According to PET-MAD-S 1.6+D3(BJ) (machine-learned potential), ZnIn2GeN4 (I-42m) has a κ_l,avg (300 K) of 44.99 W/mK, a κ_lat ⊥ c at room temperature of 45.18 W/mK, a κ_L along the c axis at room temperature of 44.59 W/mK and a κ_l,avg (300 K, no isotope scattering) of 46.63 W/mK.
Experiment gives ZnGeAs2 (I-42d) a highest zone-centre phonon of 276 cm⁻¹ (room-temperature micro-Raman). At the r²SCAN level, ZnGeAs2 (Pna21) (remark: without LO-TO splitting) shows a top zone-centre optical mode of 279 1/cm.
According to HSE, Cs4SiGeS6 (Cm) (at 2 GPa) has a cell volume per atom of 31 Å3/atom.
According to PBEsol+DMFT, Sc2TaNbGe2 (P-4m2) has a maximum long-time d-shell magnetic moment in the paramagnetic phase of 0.112 μ_B, a maximum equal-time d-shell moment of 1.705 μ_B and a quasiparticle mass enhancement factor m*/m_b of 1.019.